At the DFT-r2SCAN level, AgCuIn (space group I4mm) (-3% biaxial strain in the (100) plane) (remark: without LO-TO splitting) shows a highest phonon wavenumber at q = 0 (without LO–TO splitting) of 159 1/cm.
According to DFT-HSE06, Mg6Hf2ZrIn3 (space group C2/m) has a calculated electronic band gap of 0.00 eV.
At the DFT-r2SCAN level, CaLa2Se4 (calcium lanthanum selenide) (space group Fd-3m) (remark: without LO-TO splitting) shows a highest phonon wavenumber at q = 0 (without LO–TO splitting) of 194 1/cm.
According to HSE12s, the Ti-Ta-Mo compound TiTa2Mo3 (space group Cmm2) has a density of states within about 0.2 eV of the Fermi energy of 0.837 states/eV per atom.
At the r2SCAN+D3(BJ) level, Ga2TeS (space group P63mc) (under biaxial strain of +0.8% in the (0001) plane) shows an E_strain of 1.135 meV per atom and a mean in-plane normal stress in the tension-positive convention of 0.865 GPa.
At the PET-OMat-S (machine-learned potential) level, CaCu2Zn2B (calcium copper zinc boride) (space group P4/mmm) shows a volume per atom of 15.4 Å^3/atom.
At the DFT-PBEsol level, Hg3Se2Te (space group P3m1) shows an elastic stiffness coefficient c44 of 12.13 GPa, a Poisson's ratio (Voigt–Reuss–Hill average) of 0.367, a polycrystalline longitudinal sound velocity of 2.878 km/s, a transverse elastic wave velocity in the polycrystal of 1.320 km/s and a Debye temperature ΘD from the average sound velocity of 141.2 K.
According to DFT-HSE06, AlPO4 (space group P21) (+2.4% biaxial strain in the (001) plane) (remark: without LO-TO splitting) has a highest phonon wavenumber at q = 0 (without LO–TO splitting) of 1283 1/cm.
At the DFT-HSE06 level, CuGe2P3 (space group Cm) (remark: doubtful) shows a calculated electronic band gap of 0.46 eV. As measured, CuGe2P3 (phase not stated) has a band gap of 0.9 eV (298 K).
According to DFT-r2SCAN, Rb4H3Cl (space group Pm-3m) has a harmonic average of the effective mass of holes over crystal directions of 1.312 m₀, a modulus of rigidity (Hill average) of 8.53 GPa, an E_Hill of 21.23 GPa, a highest Γ-point phonon frequency of the simulation cell of 498.3 1/cm, a ΔH_mix relative to RbCl (Fm-3m) and RbH (Fm-3m) of 26.75 meV per atom and a Poisson's ratio (Voigt–Reuss–Hill average) of 0.244.
At the CHGNet 0.3.0 (machine-learned potential) level, the Pt-Ag-Ti-Cu compound Pt4AgTiCu4 (space group Pmmm) (under biaxial strain of -4.5% in the (100) plane) shows a volume per atom of 14.2 Å^3/atom.
At the DFT-HSE06 level, barium metaniobate (space group C2/m) (fixed SrNb2O6 cell) shows a calculated electronic band gap of 4.89 eV. In experiments on unstrained BaNb2O6 (C2221), the band gap is 3.84 eV (powder, diffuse reflectance).